First-principles data

Formula  Symmetry  observed  Functional  Remark  Result
HfZr2SiO8  I-4  -  MACE-MPA-0 (machine-learned potential)  -  C11 318.3 GPa; C12 224.2 GPa; C13 125.1 GPa; C33 302.6 GPa; C44 -1.45 GPa
LaLuO3 (lanthanum lutetium oxide)  P3m1  -  MACE-MPA-0 (machine-learned potential)  -  C11 169.3 GPa; C12 150.2 GPa; C13 74.79 GPa; C33 147.2 GPa; C44 49.54 GPa
Lu2AlAs3  P-6m2  -  PET-OMat-S (machine-learned potential)  -  C11 120.5 GPa; C12 42.68 GPa; C13 41.35 GPa; C33 162.1 GPa; C44 -212.7 GPa
Au2PdSn  Fm-3m  -  MACE-MPA-0 (machine-learned potential)  -  C11 91.32 GPa; C12 114.7 GPa; C44 35.90 GPa
rock-salt VH  Fm-3m  -  DFT-PBE  doubtful: the cell is unstable against strain in DFT  C11 171.5 GPa; C12 215.5 GPa; C44 -40.45 GPa
Fe2Co3Au3  P-4m2  -  SevenNet-0 (machine-learned potential)  -  C11 165.2 GPa; C12 186.2 GPa; C13 125.8 GPa; C33 194.8 GPa; C44 33.04 GPa
tetragonal rutile tin dioxide  -  C11 261.7 GPa (cassiterite (rutile structure), 298 K), C12 177.2 GPa (single crystal), C13 155.5 GPa (cassiterite (rutile structure), 298 K), C33 449.6 GPa (cassiterite (rutile structure), 298 K), C44 103.1 GPa (cassiterite (rutile structure), 298 K)  DFT-PBEsol  -  C11 -172.1 GPa; C12 503.5 GPa; C13 116.6 GPa; C33 355.1 GPa; C44 85.34 GPa
Hf  Im-3m  -  DFT (LDA)  doubtful: the cell is unstable against strain in DFT  C11 102.1 GPa; C12 128.8 GPa; C44 52.23 GPa
SnZnO2  P4mm  -  PBE+D3(BJ)  doubtful: the cell is unstable against strain in DFT  C11 90.53 GPa; C12 84.05 GPa; C13 9.25 GPa; C33 20.15 GPa; C44 -5.26 GPa
TaAg3  Pm-3m  -  PET-OMAD-S (machine-learned potential)  -  C11 141.5 GPa; C12 156.1 GPa; C44 39.24 GPa
SiPb  I-4m2  -  DFT-PBEsol  doubtful: the cell is unstable against strain in DFT  C11 57.59 GPa; C12 90.98 GPa; C13 39.86 GPa; C33 94.12 GPa; C44 21.57 GPa
Ti  Im-3m  -  DFT-PBEsol  doubtful: the cell is unstable against strain in DFT  C11 102.4 GPa; C12 121.2 GPa; C44 39.83 GPa